First-principles data

PBE predicts that Sr2HfTiO6 (Amm2) (-3% biaxial strain in the (100) plane) has a strain energy Es of 20.83 meV/atom and a mean in-plane stress (negative in compression) of -8.991 GPa.
rigid-ion Morse (force field) predicts that rutile-type ZrO₂ (P4₂/mnm, no. 136) has a G_VRH of 115.4 GPa, an isotropic Young's modulus in the Voigt–Reuss–Hill (VRH) scheme of 302.2 GPa, a C11 of 335.5 GPa, a C12 of 247.9 GPa, a C13 of 182.9 GPa and a C33 of 484.3 GPa. Experimentally, ZrO2 (monoclinic, P21/c) has a shear modulus of 97 GPa (polycrystal, extrapolated to zero porosity). Experimentally, ZrO2 (phase not stated) has a Young's modulus of 207 GPa (ceramic).
PBE gives TaWCN (Pmm2) a V/N of 10.8 Å^3/atom.
r2SCAN gives a 2D form of Sb₂Se₂Te (+3% biaxial strain in its plane) a CBM depth below vacuum of 5.05 eV.
PBE predicts that TiVGeSi₃ (C2, no. 5) has a V/N of 13.9 Å^3/atom.
PBE predicts that GeZr₃O₈ (C222, no. 21) has a theoretical density of 4.814 g/cm^3, an average nearest-neighbor distance of 1.999 angstrom, a lattice parameter along the a axis of 5.574 angstrom, a b lattice parameter of 10.51 angstrom, a lattice parameter c of 5.587 angstrom and a mean distance between the germanium site and the 6 closest atoms of 1.953 angstrom.
vdW-DF-C09 gives Mg₂CdZn₂O₅ (Imm2, no. 44) a formation energy from the elements of -2.00 eV/atom.
r2SCAN predicts that Pd3Fe (Pm-3m) (on the lattice of Co3Fe) has a total magnetic moment per atom of 1.08 μB per atom. As measured, unstrained Pd3Fe (phase not stated) has a saturation moment per atom of 1.09 μB (atomically ordered, extrapolated to 0 K and infinite field, magnetic induction).
r2SCAN predicts that brunogeierite (Fe₂GeO₄) has a calculated bandgap energy of 0.00 eV. In experiments on it, the optical gap is 2.3 eV (spinel, single crystal, approximate, optical absorption edge).
rVV10 gives Sn₄S₂TeSe (Pm, no. 6) a formation energy from the elements of -0.47 eV/atom.
PBE predicts that a 2D form of ScGe₂SbS₅ (+0.5% biaxial strain in its plane) (remark: doubtful) has a CBM depth below vacuum of 5.57 eV.
rev-vdW-DF2 predicts that Sn₂ZnO₃ (Cmme, no. 67) has a formation energy from the elements of -1.33 eV/atom.
PBE+D3(BJ) predicts that Al₄TeSeS₂ (P3m1, no. 156) has a formation energy from the elements of -0.65 eV/atom.
PBE predicts that TcN (Pm-3m) (at 1.5 GPa) has a V/N of 10.9 Å^3/atom.
PET-OMat-S (machine-learned potential) predicts that Nb₃P (I-42m, no. 121) has a V/N of 16.7 Å^3/atom.
r2SCAN predicts that B2 NiAl (+1.6% biaxial strain in the (110) plane) has a density of states N(E) averaged over approximately EF ± 0.2 eV of 0.407 states/eV per atom, a mean magnitude of the group velocity on the Fermi surface of 7.441 10⁵ m/s, a strain energy Es of 6.123 meV/atom and a mean in-plane stress (negative in compression) of 5.404 GPa.
LDA predicts that W₄SeTe₇ (Pm, no. 6) (-1.5% biaxial strain in the (001) plane) has a strain energy Es of 5.702 meV/atom and a mean in-plane stress (negative in compression) of -2.756 GPa.
r2SCAN gives FeGa₃ (P4₂/mnm, no. 136) (+2.4% biaxial strain in the (001) plane, other dimensions held) an average nearest-neighbor distance of 2.395 angstrom, a min. Fe–1NN distance of 2.387 angstrom and a longest Fe–neighbour distance in the first coordination sphere of 2.829 angstrom.
CHGNet 0.3.0 (machine-learned potential) gives PdCo₂NiO₄ (P2/m, no. 10) (-0.75% biaxial strain in the (100) plane) a V/N of 10.4 Å^3/atom.
AM05 predicts that Cd₂TiGeO₆ (R3, no. 146) (+2% biaxial strain in the (0001) plane) has a V/N of 12.0 Å^3/atom.
PBE predicts that SrCu2B2O6 (I4/mcm) (remark: not the ground state) has a V/N of 13.0 Å^3/atom. In the lab, it shows a volume of 12.25 Å³/atom (diffraction).
GFN1-xTB (tight binding) gives GaP (at 4 GPa) a V/N of 21.4 Å^3/atom. As measured, GaP (F-43m) at ambient pressure has a volume of 20.24 Å³/atom (diffraction).
HSE06@PBE predicts that Pb₂SbNbO₆ (Amm2, no. 38) (+1.2% biaxial strain in the (001) plane) has a calculated lowest direct bandgap of 1.569 eV.
rSCAN gives a 2D form of ZrSSe (remark: doubtful) a CBM depth below vacuum of 5.14 eV.
PBE gives a 2D form of Hf₂VS₄Se₂ a calculated bandgap energy of 0.00 eV.
SevenNet-0 (machine-learned potential) predicts that GeSiO₄ (Fmmm, no. 69) has a V/N of 19.7 Å^3/atom.
GFN1-xTB (tight binding) gives NbMo₃S₇Se (P3m1, no. 156) (at 8 GPa) a density of states N(E) averaged over approximately EF ± 0.4 eV of 0.292 states/eV per atom.
r2SCAN gives Pd₄Au₃Ag₂In₃ (P-3m1, no. 164) (at 6 GPa) a V/N of 16.6 Å^3/atom.
optB88-vdW predicts that CuIn₂Sn₂ (I4/mmm, no. 139) has a formation energy from the elements of 0.09 eV/atom.
AM05 gives B3 TiC a V/N of 12.8 Å^3/atom. In experiments on TiC (Fm-3m), the volume is 10.13 Å³/atom (diffraction).
PBE+D3(BJ) gives Ga4TeSe2S (P3m1) (-1.5% biaxial strain in the (0001) plane) (remark: without LO-TO splitting) a highest phonon wavenumber at q = 0 (without LO–TO splitting) of 327 cm⁻¹.
LAK gives CoCuAl (F-43m, no. 216) a density of states N(E) averaged over approximately EF ± 0.2 eV of 0.902 states/eV per atom, a mean magnitude of the group velocity on the Fermi surface of 3.808 10⁵ m/s, a spin polarization near EF of -58.76 % and a maximum spin magnetic moment on a single atom of 1.884 μB.